Computed values

crystal, space group, system, method, remark, result, measured
fergusonite NbO4Y, -, +2.25% uniaxial strain along [001], rev-vdW-DF2, -, "theoretical direct gap E_g,dir 3.783 eV", "unstrained NbO4Y (C2/c): band gap 4.1 eV (powder, absorption edge and luminescence excitation)"
WSiC2, P3m1, -, DFT (PBE), -, lattice constant a 3.104 Å; lattice parameter c 11.17 Å; density 8.408 g/cm^3; mean NN distance 1.935 Å; shortest Si–X distance (X in the first shell) 1.890 Å; longest Si–X distance (X = first-shell neighbor) 1.932 Å, -
Ga2NP, P3m1, -, revTPSS, -, average DOS within approximately ±0.2 eV of the Fermi level 0.082 states/eV per atom, -
LaO3Sc, "P3m1, trigonal", at 8 GPa, revPBE, -, electron effective mass 1.04 mₑ, -
CHfN2W2, "P3m1, trigonal", -, DFT (r2SCAN), -, lattice constant a 3.066 Å; lattice parameter c 7.952 Å; density 15.04 g/cm^3; mean NN distance 2.171 Å; shortest Hf–X distance (X in the first shell) 2.216 Å, -
CaFe4Ti, "F-43m, cubic", -, rev-vdW-DF2, doubtful, average DOS within approximately ±0.2 eV of the Fermi level 0.733 states/eV per atom; spin polarization near the Fermi level 14.34 %; largest on-site spin moment 1.649 μ_B, -
Cu2Mg5O7, "C2/m, monoclinic", -, DFT (PBEsol), -, "density 4.602 g/cm^3; mean NN distance 2.088 Å; lattice constant a 9.446 Å; b-axis length 4.189 Å; lattice parameter c 6.634 Å; ∠(a, c) of the conventional cell 97.54 °", -
Ni6Pt, "C2/m, monoclinic", no spin, DFT (LDA), -, energy with respect to the ferromagnetically initialized state 29.04 meV per Ni atom, -
ordered Mg0.5Zn0.5O, "R3m, rhombohedral", -, DFT (PBE), -, configurational energy (P-4m2 ordering taken as zero) 1.481 meV/atom, -
Si4Ti2WZr, "Pm, monoclinic", -, DFT (PBE), -, average DOS within approximately ±0.2 eV of the Fermi level 0.542 states/eV per atom, -
Ta3NbCo8, R3m, spins ferromagnetic, DFT (PBE), -, volume per atom 12.6 A^3/atom, -
F4PbSr, "R-3m, rhombohedral", +2% biaxial strain in the (0001) plane, MACE-MPA-0 (machine-learned potential), -, strain energy per atom 4.107 meV/atom; mean in-plane stress σ_∥ (positive = tensile) 1.834 GPa, -
PdNiSi2, P21/m, "+1.5% biaxial strain in the (001) plane, other dimensions held", rSCAN, -, average DOS within approximately ±0.2 eV of the Fermi level 0.291 states/eV per atom, -
cristobalite-type BPO4, I-4, "+1% uniaxial strain along [100], other dimensions held", PBE+D3(BJ), -, electron effective mass 1.39 mₑ, -
GeIrPd, "P63/mmc, hexagonal", -, DFT (PBEsol), -, formation energy from the elements -0.12 eV/atom, -
ordered Sc0.75In0.25N, "C2/m, monoclinic", C2/m order with 46% unlike pairs, DFT (PBE), doubtful: it includes the strain energy of another functional's geometry, "E_rel (reference: C2/m ordering, 42% unlike pairs) 7.664 meV/atom", -
CoPt3Ge4, Pm, -, SevenNet-l3i5 (machine-learned potential), -, formation energy from the elements -0.41 eV/atom, -
ordered Sn0.75Ge0.25O2, "I-42m, tetragonal", -2.4% biaxial strain in the (001) plane, DFT (PBEsol), -, strain along the (001) plane normal 2.690 %, -
LaPrV2O6, P4/mmm, -, DFT (PBE), -, formation energy from the elements -2.84 eV/atom, -
O4TiV, "I-4m2, tetragonal", started as F222, CHGNet 0.3.0 (machine-learned potential), -, energy difference ΔE with respect to the I-4m2 phase 0.00 meV/atom, -
Pb2HfSnO6, Pmm2, "+3.6% biaxial strain in the (001) plane, other dimensions held", DFT (PBEsol), -, strain energy per atom 34.61 meV/atom; mean in-plane stress σ_∥ (positive = tensile) 10.45 GPa, -
ordered Cd0.5Hg0.5S, "P-4m2, tetragonal", on the lattice of CdHgSe2, DFT (PBE), doubtful, Hill shear modulus 15.50 GPa; isotropic Young's modulus in the Voigt–Reuss–Hill (VRH) scheme 38.71 GPa; C11 50.22 GPa; C12 8.54 GPa; C13 18.51 GPa; C33 39.63 GPa, -
CaCH2O3Cl, "C2/m, monoclinic", -0.5% biaxial strain in the (001) plane, HSE06@PBE, -, "theoretical direct gap E_g,dir 5.284 eV", -
C4DyLaRu6, "P6/mmm, hexagonal", -, DFT (PBE), -, volume per atom 12.8 A^3/atom, -